DFT results

At the r2SCAN level, In3Ga2P2As3 in Cm shows an average volume per atom of 25 Å^3/atom. According to PBEsol, Zr2PbC in P63/mmc, hexagonal has an average volume per atom of 18 Å^3/atom. At the SevenNet-0 (machine-learned potential) level, V12AsP3 in Fm-3 shows an average volume per atom of 13 Å^3/atom. According to PBEsol, Zr3RuZn2 in P4/mmm, tetragonal has an average volume per atom of 18 Å^3/atom. At the LDA+U level, UPb2TeO8 in P21/c shows an average volume per atom of 14 Å^3/atom. Experimentally, it has a volume of 14.77 Å³/atom (296 K, diffraction). According to PET-OMat-S (machine-learned potential), VNiGe in P21/m has an average volume per atom of 13 Å^3/atom. At the OFR2 level, BaAl2S4 in Cccm shows an average volume per atom of 25 Å^3/atom. According to r2SCAN+D3(BJ), 2H-tungsten disulphide has an average volume per atom of 18 Å^3/atom. Experiment gives it a volume of 17.68 Å³/atom (diffraction).